With SevenNet-l3i5 (machine-learned potential), we obtain for ordered Sn₀.₇Si₀.₃ (space group R3m) a volume per atom of 31.2 Å³ per atom.
Calculations on mercury(II) oxide (space group P3₂21) (under uniaxial strain of -0.75% in the [11̄00] direction) with PBEsol+D3(BJ)-ATM yield a volume per atom of 15.6 Å³ per atom. Experiment gives unstrained HgO (Imm2) a volume of 16.13 Å³/atom (diffraction).
With r²SCAN, we obtain for cubic perovskite yttrium orthoaluminate (space group Pm3̄m) (at 2.5 GPa) a volume per atom of 9.9 Å³ per atom. When YAlO3 (P63/mmc) at ambient pressure is measured, the volume is 12.34 Å³/atom (diffraction).
Calculations on Au₂CuInSb (space group P3m1) with PBE yield a volume per atom of 21.0 Å³ per atom.